Sr2PdH4 in I4/mmm by PET-MAD-S 1.6 (machine-learned potential) (remark: without LO-TO splitting) -> highest Γ-point phonon frequency 1718 cm-1
Cd5SSe3Te in Imm2 by PET-OMat-S (machine-learned potential) (remark: without LO-TO splitting) -> highest Γ-point phonon frequency 240 cm-1
Ba2CuSi in #160 by HSE06 (remark: without LO-TO splitting) -> highest Γ-point phonon frequency 227 cm-1
Y2AgSn in #123 by r2SCAN (remark: without LO-TO splitting) -> highest Γ-point phonon frequency 182 cm-1
Fr4ZnP2 in R-3m by r2SCAN (remark: without LO-TO splitting) -> highest Γ-point phonon frequency 408 cm-1
rock-salt ZrC in Fm-3m by LDA (remark: without LO-TO splitting) -> highest Γ-point phonon frequency 456 cm-1; vs measured: zone-centre TO phonon 13 THz (zone-centre optical mode, TO and LO not distinguished)
Sc2CdIn in #225 by HISS (remark: without LO-TO splitting) -> highest Γ-point phonon frequency 202 cm-1
Hg2SnPbAs4 in #121 by HSE06 (remark: without LO-TO splitting) -> highest Γ-point phonon frequency 220 cm-1
Cu2ZnSnS4 in I-4, +1.2% biaxial strain in the (001) plane by PET-OMAD-S (machine-learned potential) (remark: without LO-TO splitting) -> highest Γ-point phonon frequency 329 cm-1; vs measured: unstrained Cu2ZnSnS4 (I-4): highest zone-centre phonon 352 cm⁻¹ (single crystal, polarised Raman scattering)
MgCd4O5 in I4/m, +1% biaxial strain in the (100) plane by SevenNet-0 (machine-learned potential) (remark: without LO-TO splitting) -> highest Γ-point phonon frequency 411 cm-1
silicon dioxide in #182 by r2SCAN (remark: without LO-TO splitting) -> highest Γ-point phonon frequency 1269 cm-1; vs measured: SiO2 (rutile (stishovite), P42/mnm): highest zone-centre phonon 967 cm⁻¹ (Raman scattering)
TiPtIn in #194 by PET-OMat-S (machine-learned potential) (remark: without LO-TO splitting) -> highest Γ-point phonon frequency 228 cm-1